Computed values

LaOCl (space group P4/nmm), at 4.5 gigapascals
functional: r²SCAN+D4
volume: 18 Å³ per atom
measured: LaOCl (P4/nmm) at ambient pressure: volume = 19.46 Å³/atom (diffraction)

Pb₂CdS₂Se (space group P3̄m1)
functional: PET-OMAD-S (machine-learned potential)
bulk modulus: 59 GPa

hcp Y (space group P6₃/mmc), at 4.5 gigapascals
functional: DFT (r2SCAN)
density of states within about 0.2 eV of the Fermi level: 1.757 states/eV per atom
mean Fermi velocity: 2.969 10⁵ m/s
Drude plasma energy (mean over directions): 4.328 eV
Drude plasma energy (in the basal plane): 3.563 eV
Drude plasma energy (along c): 5.551 eV
resistivity times mean free path, ρλ (mean over directions): 9.940 10⁻¹⁶ Ω m²

β-Sn (space group I41/amd), -2.4% biaxial strain in the (001) plane
functional: DFT-PBEsol
volume: 26 Å³ per atom
measured: unstrained Sn (I41/amd): volume = 27.06 Å³/atom (298 K, diffraction)